Simulation summary

RPA, on RPBE's structures run on half-Heusler MgNiSb [F-43m], (110) surface, sites: 1 finished: adsorption energy ΔE_ads of H at the random-phase approximation (RPA) level = -0.46 eV
HSE06 run on cubic MgCu₁₂Ca₃O₁₆ [Fm3̄, no. 202] finished: E_f = -1.23 eV/atom
r2SCAN+rVV10 run on rhombohedral BiSb₃Te₆ [R3m, no. 160] finished: modulus of rigidity = 20 GPa, Young modulus = 49 GPa [lab value: BiSb3Te6 (alloy, R-3m): shear modulus = 20 GPa (ultrasonic pulse-echo); Bi0.5Sb1.5Te3 (alloy, R-3m): Young's modulus = 44 GPa (polycrystal, zone melted, normal to growth direction, PEM)]
r²SCAN run on rhombohedral Ru₃RhTl₄O₁₄ [R3̄m, no. 166] finished: atomic volume = 12.1 Å³/atom
r2SCAN+rVV10 run on hexagonal Bi₃PtPd₄Sb [P6₃/mmc, no. 194] finished: crystal density = 11.98 g/cm^3, energy relative to competing phases = 136 meV per atom, cohesive energy per atom = 4.04 eV/atom, DOS at the Fermi level = 0.46 per eV per atom
r²SCAN run on Lu5MgHf2N8 [C2/m], (110) surface finished: E_surf = 1.37 J/m2
r2SCAN+U run on cubic BaFeO3 [Pm-3m] finished: maximum on-site magnetic moment = 3.60 μ_B, magnetization = 0.75 T, Fermi-level spin polarization magnitude = 62 %, energy gain of the FM state over the most stable alternative spin configuration = 30 meV per magnetic atom [lab value: saturation moment per atom = 0.7 μB (cubic perovskite, powder, in a saturating field, magnetisation)]
HSE06 run on La2ZnP4 [P21] finished: calculated direct band gap = 0.67 eV, calculated SOC-corrected band gap = 0.55 eV, crystal density = 4.98 g/cm^3, energy relative to competing phases = 71 meV per atom